Calculated properties

When Br1 Hg1 I1 (Cmc2_1, no. 36) (at a pressure of 1 GPa) is calculated with SG4, the calculated band gap is 2.04 eV. Experimentally, Br1 Hg1 I1 (alloy, Cmc21) at ambient pressure has a band gap of 2.7 eV (approximate absorption edge from UV-vis diffuse reflectance).
We ran PBEsol on Al1 As1 In3 P3 (Cm, no. 8) ((010) plane strained biaxially by +2.4%, remaining dimensions unchanged) and found that its electron effective mass m* is 0.05 m0.
We ran r2SCAN on Cd1 Mg1 O4 Zn2 (I-4m2, no. 119) and found that its volume is 10.7 Å^3/atom.
We ran r2SCAN+D3(BJ) on Ag1 Cu3 Zn4 (P4/mmm, no. 123) (-0.75% uniaxial strain parallel to [001]) and found that its volume is 12.9 Å^3/atom.
We ran HSE06 on fluorite-type plumbic oxide (at a pressure of 3 GPa) and found that its calculated band gap is 0.00 eV. In the lab, PbO2 (β, P42/mnm) at ambient pressure shows an optical gap of 1.7 eV.
When In5P2Bi2Sb (C2) is calculated with PBEsol, the volume is 31.4 Å^3/atom.
We ran PBEsol on Ti4CrN4 (I4/m) (+2.4% biaxial strain in the (001) plane) and found that its volume is 10.2 Å^3/atom.
We ran HSE06+D3 on C6H2B2Cl2S4 (P-1, no. 2) (at a pressure of 2 GPa) and found that its volume is 15.4 Å^3/atom.